Computed values

## ZnPbPSb [Pmm2]
PBE results
mean atomic volume: 29.1 Å3/atom

## InLiO [C2/m]
LDA results
density of electronic states g(E) within roughly 0.4 eV on either side of the Fermi level: 0.173 states/eV per atom

## RuZr2NbN4 [Cmmm]
PBEsol results
density of electronic states g(E) within roughly 0.2 eV on either side of the Fermi level: 0.716 states/eV per atom

## KSrCO3F [P-6m2], on the lattice of KCaCO3F
r²SCAN results
average electron effective mass: 0.61 m₀

## InAu3O2 [R-3m]
PBE results
crystal density: 9.964 g/cm³
average nearest-neighbour interatomic distance: 2.133 angstrom
unit cell dimension a: 6.477 angstrom
c: 10.15 angstrom
Au-site bond length averaged over the 2 nearest neighbours: 2.051 angstrom

## fluorite-type PtAl2, constrained to the PtGa2 lattice
PET-OMAD-S (machine-learned potential) results
remark: without LO-TO splitting
highest Γ-point phonon frequency: 289 cm-1

## GaAlAsSb [R3m], biaxial ε∥ = -1%, (10-10) plane
PBEsol results
mean atomic volume: 25.4 Å3/atom

## hexagonal Sb2Te, biaxial ε∥ = +1%, (0001) plane
r2SCAN+rVV10 results
remark: doubtful
density of electronic states g(E) within roughly 0.2 eV on either side of the Fermi level: 0.087 states/eV per atom

## Hf2ZrTiO8 [Pm]
optB86b-vdW results
computed electronic band gap: 3.05 eV

## LaAlO3 [I4/mcm]
PBEsol results
mean atomic volume: 10.8 Å3/atom
lab value: LaAlO3 (Pm-3m): volume 11.11 Å³/atom (diffraction)

## SnS2 [I-42d]
PBE+D3 results
mean atomic volume: 27.5 Å3/atom

## α-Zr [P63/mmc]
ADP (force field) results
compression modulus: 99 GPa
lab value: bulk modulus 89.2 GPa